Calculated properties

## silica (SiO2) [P6222]
r²SCAN results
ΔHf: -3.05 eV atom⁻¹
experiment: SiO2 (alpha quartz, P3121): formation enthalpy -910.7 kJ/mol (single crystal, 298.15 K)

## WHfS3Se [P3m1]
PBE+D3(BJ) results
calculated density: 7.497 g cm⁻³
average distance from each atom to its closest neighbor: 2.496 angstrom
unit-cell parameter a: 3.347 angstrom
c: 12.27 angstrom
average of the 6 shortest interatomic distances from the Hf site: 2.564 angstrom

## ordered Ta0.4Nb0.6C [C2/m]
r²SCAN results
ΔHf: -0.72 eV atom⁻¹

## fluorite-type lanthanum dihydride [Fm-3m], starting from the I4/mmm structure
PET-OMat-S (machine-learned potential) results
energy difference ΔE with respect to the fluorite structure: 0.26 meV/atom

## SnGeBi4Te8, sheet, +2% in-plane uniaxial strain perpendicular to the shortest lattice vector, other dimensions fixed
optB86b-vdW results
remark: doubtful
ionization potential (IP): 5.29 eV

## NaAuTe [P63/mmc]
r²SCAN results
cell volume per atom: 26.7 Å³ per atom
experiment: volume 25.54 Å³/atom (diffraction)

## HfVSiGe [Cm]
PET-OMAD-S (machine-learned potential) results
B0: 135 GPa

## CoInF5 [Cmcm]
r²SCAN results
highest spin magnetic moment among all atomic sites: 2.780 μ_B

## HfPtS2Se2, sheet, strained +0.8% along both in-plane axes
PBE0@PBE results
calculated energy band gap: 1.98 eV

## VFe6Co5 [Cmmm], [100]–[010] shear strain: +2.25%
GGA-PBE results
remark: doubtful
net magnetic moment μ: 1.91 μ_B/atom

## ordered In0.25Ga0.75Te [P3m1], +2% uniaxial deformation along [1-100], cell otherwise fixed
PBE+D3(BJ) results
energy difference ΔE with respect to the unstrained lattice: 2.300 meV/atom
tension-positive uniaxial stress: 1.258 GPa

## double perovskite La2CrFeO6 [R-3]
GGA-PBEsol results
conduction-band effective mass: 1.32 mₑ